Simulation summary

Crystal, Symmetry, Case, Method, Remark, Result, expt.
AgAu3, P6_3/mmc, -, HSE06 hybrid DFT, doubtful: it includes the strain energy of another functional's geometry, formation energy 0.0 eV per atom, -
SnSe (stannous selenide), P2_1/m, "2D sheet, layer count 4", HSE06 hybrid DFT, "doubtful: the cells may differ in a second way, such as a distortion that only some of them made, so their differences needn't come from the stated change", computed band gap 1.0 eV, "SnSe (alpha phase, Pnma): band gap 1.4 eV (few layers, film, 6 layers, 4.2 K, scanning tunneling spectroscopy)"
LiGaO2 (lithium metagallate), I-42d, -, r2SCAN+rVV10, -, computed widest gap near the Fermi level 3.876 eV; computed gap between filled and empty levels 3.876 eV, LiGaO2 (Pna21): band gap 5.2 eV
Ni9ZnSi2, P4/mmm, "neutral Zn vacancy, 48-atom cell", r2SCAN meta-GGA, -, density of states within about 0.4 eV of the Fermi level 0.684 states/eV per atom; spin polarisation near the Fermi level -44.35 %; net spin moment of the cell 10.29 μB; largest spin moment on one atom 0.574 μB, -
InKTe2(1 0 0) surface, I4/mcm, thickness t = 4.3 Å, MGGAC, -, ionization potential 6.0 eV, -
Sr5Mg4Zn, P4/mmm, -, MACE-MPA-0 (machine-learned potential), -, bulk modulus 22 GPa, -
IScTe, -, "sulfur on the tellurium site (S_{Te}) in a sheet, 1/12 substitution", HSE06 hybrid DFT, doubtful, electron affinity 4.1 eV, -
C4Ti7Zr, Pm, "neutral carbon vacancy (V_{C}) (site 2 of 3), periodic cell with 36 atoms", DFT-LDA, -, density of states within about 0.4 eV of the Fermi level 0.742 states/eV per atom, -
Al2NiPt, I-4m2, "silver on the platinum site (Ag_{Pt}), 1/9 substitution", DFT (PBEsol), -, density of states within about 0.4 eV of the Fermi level 0.247 states/eV per atom, -
CoGa2Sc4Zn, R-3m, -, r2SCAN+rVV10, -, density of states within about 0.4 eV of the Fermi level 0.446 states/eV per atom; spin polarisation near the Fermi level 1.69 %; largest spin moment on one atom 1.664 μB, -
In3Se8TiZr3, R-3m, "neutral selenium-on-zirconium antisite (Se_{Zr}), pure-element reservoirs, 30-atom supercell", HSE06 hybrid DFT, doubtful: it includes the strain energy of another functional's geometry, formation energy 3.4 eV, -
ε-InSe, P-6m2, -, PBEsol+D3(BJ), -, hole mass (harmonic mean over directions) 0.108 m_e, "InSe (γ, R3m): hole mass 0.73 m_e (in the basal plane, photoluminescence)"
Sn5As4P, I4/mmm, -, DFT (PBEsol), doubtful, density of states within about 0.2 eV of the Fermi level 0.402 states/eV per atom, -
Pt7SnSb2, I4/mmm, -, r2SCAN+SOC, doubtful: it includes the strain energy of another functional's geometry, formation energy -0.3 eV per atom, -
LaNaS4Sr2, P2/m, "neutral strontium vacancy (V_{Sr}) (site 2 of 2), pure-element reservoirs, 32-atom supercell", MACE-MPA-0 (machine-learned potential), -, formation energy 5.6 eV, -
AgC4N3, Ima2, "sheet, 2 layers", r2SCAN+D3(BJ), -, computed smallest direct gap 3.572 eV, -